PET-OMAD-S (machine-learned potential) gives Pb3CdS2Se2 (R3m) (-4.5% uniaxial strain along [11-20]) (remark: without LO-TO splitting) a maximum zone-center phonon frequency (no LO-TO splitting) of 236 cm^-1.
rVV10 predicts that monoclinic LiBO₂ (lithium metaborate) (C2/c, no. 15) (remark: without LO-TO splitting) has a maximum zone-center phonon frequency (no LO-TO splitting) of 1212 cm^-1.
MACE-MPA-0 (machine-learned potential) gives rhombohedral Ba₄CaSe₅ (barium calcium selenide) (R-3m, no. 166) (with the lattice vectors of Ba₄CaTe₅) (remark: without LO-TO splitting) a maximum zone-center phonon frequency (no LO-TO splitting) of 167 cm^-1.
LDA gives tetragonal AgZn₂InO₄ (silver zinc indium oxide) (I-42m, no. 121) (remark: without LO-TO splitting) a maximum zone-center phonon frequency (no LO-TO splitting) of 575 cm^-1.
PET-OMat-S (machine-learned potential) gives tetragonal Ga₂AlPAs₂ (I-4m2, no. 119) (remark: without LO-TO splitting) a maximum zone-center phonon frequency (no LO-TO splitting) of 377 cm^-1.
r2SCAN predicts that triclinic AlPS₃Se (P1, no. 1) (remark: without LO-TO splitting) has a maximum zone-center phonon frequency (no LO-TO splitting) of 539 cm^-1.
SevenNet-0 (machine-learned potential) gives monoclinic intermetallic NbNi₄Ga (C2/m, no. 12) (under biaxial strain of +2% in the (010) plane) (remark: without LO-TO splitting) a maximum zone-center phonon frequency (no LO-TO splitting) of 243 cm^-1.
r2SCAN predicts that GaAl3P2Bi2 (R3m) (-1.5% biaxial strain in the (0001) plane) (remark: without LO-TO splitting) has a maximum zone-center phonon frequency (no LO-TO splitting) of 427 cm^-1.
rVV10 predicts that Al2Si (P-3m1) (remark: without LO-TO splitting) has a maximum zone-center phonon frequency (no LO-TO splitting) of 294 cm^-1.
PBEsol+D3(BJ)+SOC gives RbCsMgBrCl3 (I4mm) (remark: without LO-TO splitting) a maximum zone-center phonon frequency (no LO-TO splitting) of 292 cm^-1.
PBEsol predicts that tetragonal Ba₂Sb (barium antimonide) (I4/mmm, no. 139) ([110] axis strained uniaxially by -1.5%) (remark: without LO-TO splitting) has a maximum zone-center phonon frequency (no LO-TO splitting) of 107 cm^-1.
r²SCAN+D3(BJ) gives monoclinic InSiTe₂S (C2, no. 5) (under an applied pressure of 0.5 GPa) (remark: without LO-TO splitting) a maximum zone-center phonon frequency (no LO-TO splitting) of 532 cm^-1.
rVV10 predicts that TiSe3 (P21/m) (+1.2% shear strain between [010] and [100]) (remark: without LO-TO splitting) has a maximum zone-center phonon frequency (no LO-TO splitting) of 308 cm^-1.
PBEsol gives KAg2PTe4 (I-42m) (remark: without LO-TO splitting) a maximum zone-center phonon frequency (no LO-TO splitting) of 330 cm^-1.
r2SCAN predicts that tetragonal Rh₂Ni₄In₂BC (I4/mmm, no. 139) (remark: without LO-TO splitting) has a maximum zone-center phonon frequency (no LO-TO splitting) of 747 cm^-1.
PBEsol predicts that rhombohedral InGa₄P₂As₃ (R3m, no. 160) (under biaxial strain of -2.4% in the (0001) plane) (remark: without LO-TO splitting) has a maximum zone-center phonon frequency (no LO-TO splitting) of 377 cm^-1.
r2SCAN gives orthorhombic intermetallic VPt₂ (Cmcm, no. 63) (remark: without LO-TO splitting) a maximum zone-center phonon frequency (no LO-TO splitting) of 216 cm^-1.
PBEsol predicts that tetragonal intermetallic MnFeAl₂ (P4/mmm, no. 123) (under biaxial strain of -1% in the (100) plane) (remark: without LO-TO splitting) has a maximum zone-center phonon frequency (no LO-TO splitting) of 359 cm^-1.
SevenNet-0 (machine-learned potential) predicts that rhombohedral Pb₄SSe₂Te (R3m, no. 160) (under an applied pressure of 4 GPa) (remark: without LO-TO splitting) has a maximum zone-center phonon frequency (no LO-TO splitting) of 198 cm^-1.
vdW-DF3-opt2 gives trigonal NaHf₂N₃ (sodium hafnium nitride) (P-3m1, no. 164) (under biaxial strain of +1% in the (0001) plane) (remark: without LO-TO splitting) a maximum zone-center phonon frequency (no LO-TO splitting) of 623 cm^-1.
HSE06 gives tetragonal ZrTiNi₂Ge₄ (zirconium titanium nickel germanide) (P4mm, no. 99) (under an applied pressure of 10 GPa) (remark: without LO-TO splitting) a maximum zone-center phonon frequency (no LO-TO splitting) of 300 cm^-1.
PBEsol predicts that CrB-type NbB (Cmcm) (+1.5% shear strain between [001] and [010]) (remark: without LO-TO splitting) has a maximum zone-center phonon frequency (no LO-TO splitting) of 623 cm^-1.
PET-MAD-S 1.6 (machine-learned potential) predicts that Sr4AsBiO (I4mm) (remark: without LO-TO splitting) has a maximum zone-center phonon frequency (no LO-TO splitting) of 317 cm^-1.
Stillinger-Weber (force field) gives hexagonal Zn₃S₂Te (P6₃mc, no. 186) (remark: without LO-TO splitting) a maximum zone-center phonon frequency (no LO-TO splitting) of 445 cm^-1.
Measurements on unstrained Mg2GeO4 (Fd-3m) find a highest zone-centre phonon of 777 cm⁻¹ (powder, Raman). HSE06 predicts that Mg2GeO4 (Fd-3m) (+1.5% uniaxial strain along [001]) (remark: without LO-TO splitting) has a maximum zone-center phonon frequency (no LO-TO splitting) of 778 cm^-1.
r2SCAN gives RbKHgO2 (I4mm) (remark: without LO-TO splitting) a maximum zone-center phonon frequency (no LO-TO splitting) of 621 cm^-1.
HSE06 gives AgMnO2 (C2/m) (+2% biaxial strain in the (100) plane, other dimensions held) (remark: not the ground state; without LO-TO splitting) a maximum zone-center phonon frequency (no LO-TO splitting) of 637 cm^-1.
r2SCAN gives monoclinic Ba₂AgAuSb₂ (barium silver gold antimonide) (Pc, no. 7) (+1% strain along [100], no Poisson relaxation) (remark: without LO-TO splitting) a maximum zone-center phonon frequency (no LO-TO splitting) of 155 cm^-1.
r²SCAN+rVV10 gives monoclinic WTlOBr₄ (C2/m, no. 12) (under biaxial strain of +0.8% in the (100) plane) (remark: without LO-TO splitting) a maximum zone-center phonon frequency (no LO-TO splitting) of 397 cm^-1.
PBEsol gives Ba2F2ClBr (P4mm) (remark: without LO-TO splitting) a maximum zone-center phonon frequency (no LO-TO splitting) of 274 cm^-1.
PBEsol predicts that tetragonal HfGeAs (P4/nmm, no. 129) (remark: without LO-TO splitting) has a maximum zone-center phonon frequency (no LO-TO splitting) of 231 cm^-1.
r2SCAN gives tetragonal intermetallic Mg₂Zr₂Al (I4/mmm, no. 139) (remark: without LO-TO splitting) a maximum zone-center phonon frequency (no LO-TO splitting) of 315 cm^-1.